First-principles data

Crystal  Space group  Case  experimental value  Functional  Remark  Result
trigonal Si3C2Ge  P3m1  at p = 2 GPa  -  GFN1-xTB (tight binding)  doubtful: it relaxed to a cell whose proportions differ from the given one's by over 8%  volume 14.3 Å³ per atom
Zr5AuSn3  P63/mcm  -  -  SevenNet-l3i5 (machine-learned potential)  -  formation energy -0.58 eV per atom
Ge5SiN8  R-3m  -3.6% uniaxial strain along [1-100], other dimensions held  -  DFT (LDA)  doubtful  hole mass (harmonic mean over directions) 0.902 m_e
orthorhombic W2MoO9  Cmmm  -  -  DFT-PBEsol  -  formation energy -2.11 eV per atom
ZrTe2  P-3m1  -  -  DFT (LDA)  -  elastic constant C13 19.32 GPa; elastic constant C33 64.23 GPa; elastic constant C44 24.46 GPa; Poisson's ratio (Hill average) 0.217
orthorhombic ScGaO3  Pnma  uniaxial strain ε = -0.75% along [001]  -  DFT-PBE  -  longest distance from Ga to its first shell of neighbours 2.073 Å; mean transverse strain 0.256 %
tetragonal W3MoO12  P4  -2% (100) biaxial strain  -  PBE0@PBE  -  theoretical band gap 3.03 eV
hexagonal CrMoN2  P63/mmc  (0001)-plane biaxial strain: +3.6%, cell clamped out of plane  -  DFT-PBE  -  density of states within about 0.2 eV of the Fermi level 0.725 states/eV per atom; energy relative to the unstrained cell 54.19 meV/atom; mean in-plane stress, positive in tension 23.21 GPa
rhombohedral Mg3SiO5  R3m  -  -  PBE+D3(BJ)  -  theoretical band gap 2.50 eV
Mn3NiC  P4/mmm  on the lattice of Mn3NiN  -  DFT-PBEsol  doubtful  mean distance to the nearest neighbour 2.004 Å; mean distance from the C site to its 6 nearest neighbours 1.853 Å
tetragonal NaCuS  P4/nmm  +3% (001) biaxial strain  -  PET-MAD-S 1.6 (machine-learned potential)  without LO-TO splitting  highest zone-center phonon 255 cm⁻¹
trigonal Hf3Nb3Al2C4  P3m1  at p = 8 GPa  -  PBE+SOC  -  density of states within about 0.4 eV of the Fermi level 0.312 states/eV per atom
orthorhombic BaSrZr2O6  Amm2  -  -  HSEsol  -  theoretical band gap 4.76 eV
perovskite-type RbNbO3  Amm2  -1.5% biaxial strain in the (001) plane  RbNbO3 (orthorhombic perovskite, Amm2): a = 3.994, b = 5.822, c = 5.865 Å (single crystal, 293 K, single-crystal XRD, on the paper's own axes)  DFT-PBEsol  -  lattice constant a 3.925 Å; lattice constant b 5.706 Å; lattice constant c 5.875 Å; density 5.714 g/cm³; mean distance to the nearest neighbour 2.076 Å; shortest distance from O to its first shell of neighbours 1.867 Å
cubic PbMgFeH6  F-43m  -  -  HSEsol  -  theoretical smallest direct gap 2.480 eV
rhombohedral CuBiSe2  R3m  -  -  PET-OMat-S (machine-learned potential)  without LO-TO splitting  highest zone-center phonon 176 cm⁻¹